Simulation summary

Ca4Ga2SnN6 [C2/m]; DFT-r2SCAN; average volume per atom 14.0 Å³/atom
Cs2BiCu3S4 [P213]; r2SCANh; average volume per atom 30.7 Å³/atom
ZnRh₂SiS₆ [P3̄1c]; r2SCAN+rVV10; average volume per atom 17.2 Å³/atom
ScBP2 [I-42d]; DFT-r2SCAN; average volume per atom 15.3 Å³/atom
TaOsB [Pmma]; DFT-r2SCAN; average volume per atom 12.3 Å³/atom
Pd₂Hg₃ [P4/nmm]; r2SCAN+rVV10; average volume per atom 19.8 Å³/atom
Zr₉C₈Sb₂ [R3̄m]; DFT-r2SCAN; average volume per atom 15.4 Å³/atom
ScAlO₃ perovskite; DFT-r2SCAN; average volume per atom 9.6 Å³/atom [measured: volume 9.30 Å³/atom (293 K, diffraction)]
AgNi₂N₄F₅ [I4/mmm]; r2SCAN+rVV10; average volume per atom 14.8 Å³/atom
CaIrGe2 [Cmcm]; BEEF-vdW; average volume per atom 19.7 Å³/atom
Bi₂SnTe₄ [R3̄m]; r2SCAN+rVV10; average volume per atom 34.0 Å³/atom
Y₂ScNi₂Bi₅ [C2/m]; r2SCAN+rVV10; average volume per atom 25.6 Å³/atom
CuFe(CO₃)₂ [P2₁/c]; r2SCAN+U+rVV10; average volume per atom 9.4 Å³/atom
V₃PdSb₃ [P3₁12]; r2SCAN+rVV10; average volume per atom 19.3 Å³/atom
BaCaBe₄P₄ [Cmmm]; DFT-r2SCAN; average volume per atom 17.0 Å³/atom
MnVO₄ [P2₁]; r2SCAN+U; average volume per atom 10.5 Å³/atom
Cr2InAs3 [P-6m2]; r2SCAN+rVV10; average volume per atom 18.5 Å³/atom
K6PbMgSc4S12 [P2/m]; DFT-HSE06; average volume per atom 23.5 Å³/atom
K₉Co₇O₁₆ [P2]; DFT-HSE06; average volume per atom 16.3 Å³/atom
NaCuO₂ [Cmcm]; r2SCAN+U; average volume per atom 12.9 Å³/atom [measured: NaCuO2 (C2/m): volume 11.44 Å³/atom (diffraction)]
Fe₃TaSe₅ [P1̄]; r2SCAN+rVV10; average volume per atom 21.4 Å³/atom
Co3B2 [P21/c]; DFT-r2SCAN; average volume per atom 8.3 Å³/atom
Fe₆C [C2/m]; DFT-r2SCAN; average volume per atom 10.9 Å³/atom
Ti₇Co₅B₆ [P6/mmm]; DFT-r2SCAN; average volume per atom 10.8 Å³/atom
BeInAlSiN₄ [Pc]; DFT-HSE06; average volume per atom 10.3 Å³/atom
NiSi₂O₅ [Pbcn]; r2SCAN+U; average volume per atom 11.0 Å³/atom
Mn₃InC [Pm3̄m]; DFT-r2SCAN; average volume per atom 13.6 Å³/atom
Co₇H [R3̄m]; DFT-r2SCAN; average volume per atom 9.8 Å³/atom
WO₃ [R3c]; r2SCAN+rVV10; average volume per atom 12.9 Å³/atom [measured: WO3 (P21/c): volume 13.24 Å³/atom (diffraction)]
Y₂MnNiSi₂ [P2₁/m]; DFT-r2SCAN; average volume per atom 18.0 Å³/atom
BiScO₃ [P2₁/c], ISPIN = 1; r2SCAN+U+rVV10; average volume per atom 13.5 Å³/atom [measured: BiScO3 (C2): volume 13.73 Å³/atom (diffraction)]
CoScZrO₅ [Pbca]; r2SCAN+U; average volume per atom 10.6 Å³/atom